DFT results

| Compound | Space group | System | measured | Method | Remark | Result |
|---|---|---|---|---|---|---|
| ordered Ge$_{0.5}$Si$_{1.5}$C$_3$ | #8 | (010)-plane biaxial strain: +2.4%, cell clamped out of plane | - | PBE | - | electronic density of states near the Fermi level (within about 0.2 eV) 0.179 states/eV per atom; elastic strain energy 12.09 meV/atom; average in-plane normal stress (+ tensile, − compressive) 9.197 GPa |
| Ga$_2$AsBi | #115 | at 1 gigapascals | - | PBEsol | - | electronic density of states near the Fermi level (within about 0.2 eV) 0.407 states/eV per atom; mean Fermi speed 10.23 10⁵ m/s |
| Ti3GaN4 | P3m1 | - | - | r2SCAN | - | electronic density of states near the Fermi level (within about 0.2 eV) 0.560 states/eV per atom |
| NbMoSe$_4$ | - | 2D sheet, -1.6% equibiaxial in-plane strain | - | GFN1-xTB (tight binding) | - | electronic density of states near the Fermi level (within about 0.2 eV) 0.698 states/eV per atom; elastic strain energy 3.722 meV/atom; mean normal membrane stress (tension positive) -1.257 N/m |
| W$_2$MoCrN$_4$ | #156 | under biaxial strain of +1% in the (10$\bar{1}$0) plane | - | PBE | doubtful | electronic density of states near the Fermi level (within about 0.2 eV) 0.478 states/eV per atom; elastic strain energy 4.378 meV/atom; average in-plane normal stress (+ tensile, − compressive) 7.268 GPa |
| ordered ZrS$_{0.5}$Se$_{1.5}$ | #156 | cell parameters taken from Mo$_2$SSe$_3$ | - | r2SCAN | - | electronic density of states near the Fermi level (within about 0.2 eV) 0.466 states/eV per atom |
| B2 RuSc | Pm-3m | - | - | PBE+SOC | - | electronic density of states near the Fermi level (within about 0.2 eV) 0.905 states/eV per atom; mean Fermi speed 5.125 10⁵ m/s |
| GeSi4C4Sn | Imm2 | +3% biaxial strain in the (001) plane | - | PBEsol | doubtful: the k-mesh, or the interpolation on it, may be too coarse | electronic density of states near the Fermi level (within about 0.2 eV) 0.143 states/eV per atom |
| Ti$_4$C$_3$N | #166 | - | - | PBE | - | electronic density of states near the Fermi level (within about 0.2 eV) 0.211 states/eV per atom |
| VWCO | #160 | - | - | PBE | - | electronic density of states near the Fermi level (within about 0.2 eV) 0.492 states/eV per atom; mean Fermi speed 4.022 10⁵ m/s; Drude ħω_p (rms average over x, y and z) 4.644 eV; unscreened plasma energy in the basal plane 5.567 eV; intraband plasma frequency ω$_p$ (E ∥ c) 1.650 eV; directionally averaged resistivity–mean free path product 10.77 10⁻¹⁶ Ω m² |
| NiCu$_3$ | #166 | under biaxial strain of +0.5% in the (0001) plane | - | PBE | - | electronic density of states near the Fermi level (within about 0.2 eV) 0.539 states/eV per atom; mean Fermi speed 5.265 10⁵ m/s; elastic strain energy 0.263 meV/atom |
| L21 AuCuZn$_2$ | - | - | - | LDA | - | electronic density of states near the Fermi level (within about 0.2 eV) 0.245 states/eV per atom; mean Fermi speed 13.60 10⁵ m/s |
| niobium diselenide | - | 2D sheet | - | GFN1-xTB (tight binding) | - | electronic density of states near the Fermi level (within about 0.2 eV) 1.238 states/eV per atom |
| Ta2PdS6 | C2/m | +3% uniaxial strain along [010] | - | PBE+D3(BJ) | - | electronic density of states near the Fermi level (within about 0.2 eV) 0.094 states/eV per atom; elastic strain energy 8.742 meV/atom; uniaxial stress σ (positive in tension) 5.143 GPa |
| BaCrO$_3$ | #221 | cell parameters taken from BaMoO$_3$ | - | MS2 | - | electronic density of states near the Fermi level (within about 0.2 eV) 0.800 states/eV per atom; spin polarisation near the Fermi level 99.94 %; highest spin magnetic moment among all atomic sites 2.125 μ_B |
| Sn2SeTe | P4mm | - | - | rev-vdW-DF2 | - | electronic density of states near the Fermi level (within about 0.2 eV) 0.436 states/eV per atom; mean Fermi speed 6.067 10⁵ m/s |
| MgHfNb$_2$ | #25 | at 8 gigapascals | - | LDA | - | electronic density of states near the Fermi level (within about 0.2 eV) 1.031 states/eV per atom |
| ordered Zr$_{0.5}$Ti$_{0.5}$Si | #47 | at 16 gigapascals | - | LDA (VWN) | - | electronic density of states near the Fermi level (within about 0.2 eV) 0.484 states/eV per atom; mean Fermi speed 5.242 10⁵ m/s |
| Ti$_3$PtAl$_4$ | #6 | cell parameters taken from Ti$_3$PtSi$_4$ | - | PBE | - | electronic density of states near the Fermi level (within about 0.2 eV) 0.595 states/eV per atom |
| ordered W$_{0.75}$Mo$_{0.25}$C | #44 | [100] axis strained uniaxially by +0.75% | - | PBEsol | - | electronic density of states near the Fermi level (within about 0.2 eV) 0.165 states/eV per atom; elastic strain energy 0.889 meV/atom; uniaxial stress σ (positive in tension) 4.503 GPa |
| Ag4SrCS | P-6m2 | - | - | LAK | - | electronic density of states near the Fermi level (within about 0.2 eV) 0.138 states/eV per atom |
| PtCu$_3$ | #12 | - | - | PBEsol+SOC | - | electronic density of states near the Fermi level (within about 0.2 eV) 0.391 states/eV per atom; mean Fermi speed 5.925 10⁵ m/s |
| titanium mononitride | - | under uniaxial strain of +1% in the [001] direction, other dimensions fixed | - | PBE | - | electronic density of states near the Fermi level (within about 0.2 eV) 0.402 states/eV per atom; mean Fermi speed 7.307 10⁵ m/s |
| niobium metal | - | - | - | optB88-vdW | - | electronic density of states near the Fermi level (within about 0.2 eV) 1.548 states/eV per atom; mean Fermi speed 5.514 10⁵ m/s |
| rock-salt zirconium monocarbide | - | - | shear modulus 173 GPa (298 K), Young's modulus 402 GPa (nanoindentation), C11 470 GPa (rock salt (B1)), C12 98.7 GPa (rock salt, single crystal) | WC | - | electronic density of states near the Fermi level (within about 0.2 eV) 0.153 states/eV per atom; mean Fermi speed 5.654 10⁵ m/s; arithmetic mean of the Voigt and Reuss shear moduli 173.6 GPa; VRH Young's modulus 418.9 GPa; elastic stiffness c11 503.2 GPa; elastic stiffness c12 105.4 GPa |
| LaGa$_2$ | #191 | under biaxial strain of -0.75% in the (0001) plane | - | PBEsol | - | electronic density of states near the Fermi level (within about 0.2 eV) 0.583 states/eV per atom; mean Fermi speed 4.426 10⁵ m/s; elastic strain energy 1.558 meV/atom; average in-plane normal stress (+ tensile, − compressive) -1.402 GPa |
| VMoN$_2$ | #123 | at 6 gigapascals | - | PBE | - | electronic density of states near the Fermi level (within about 0.2 eV) 0.783 states/eV per atom; spin polarisation near the Fermi level 14.26 % |
| Cu2AsBr | R3m, rhombohedral | - | - | PBE+D3 | - | electronic density of states near the Fermi level (within about 0.2 eV) 0.385 states/eV per atom; mean Fermi speed 4.660 10⁵ m/s; arithmetic mean of the Voigt and Reuss shear moduli 8.92 GPa; VRH Young's modulus 25.36 GPa; elastic stiffness c11 53.97 GPa; elastic stiffness c12 40.97 GPa |
| Fe$_2$PtCo | #47 | - | - | revPBE | - | electronic density of states near the Fermi level (within about 0.2 eV) 1.024 states/eV per atom; mean Fermi speed 3.070 10⁵ m/s; spin polarisation near the Fermi level -57.08 %; highest spin magnetic moment among all atomic sites 2.708 μ_B |
| Si$_4$GeC$_3$ | #215 | under biaxial strain of +2% in the (001) plane | - | PBEsol | doubtful | electronic density of states near the Fermi level (within about 0.2 eV) 0.117 states/eV per atom |
| L10 FeNi | P4/mmm | -3% uniaxial strain along [110], other dimensions held | unstrained Fe0.5Ni0.5 (alloy, Fm-3m): ordered moment 2.6 μB (for Fe, neutron diffraction and magnetometry) | LDA | - | electronic density of states near the Fermi level (within about 0.2 eV) 0.867 states/eV per atom; mean Fermi speed 3.432 10⁵ m/s; spin polarisation near the Fermi level 1.82 %; highest spin magnetic moment among all atomic sites 2.233 μ_B; elastic strain energy 10.11 meV/atom; uniaxial stress σ (positive in tension) -10.27 GPa |
| gold | - | - | shear modulus 28 GPa (fcc, polycrystal), Young's modulus 82.7 GPa (wrought), C11 186 GPa (single crystal, 298 K, adiabatic), C12 158 GPa (fcc, single crystal) | r²SCAN+rVV10 | - | electronic density of states near the Fermi level (within about 0.2 eV) 0.270 states/eV per atom; mean Fermi speed 14.22 10⁵ m/s; arithmetic mean of the Voigt and Reuss shear moduli 21.10 GPa; VRH Young's modulus 60.71 GPa; elastic stiffness c11 180.5 GPa; elastic stiffness c12 156.2 GPa |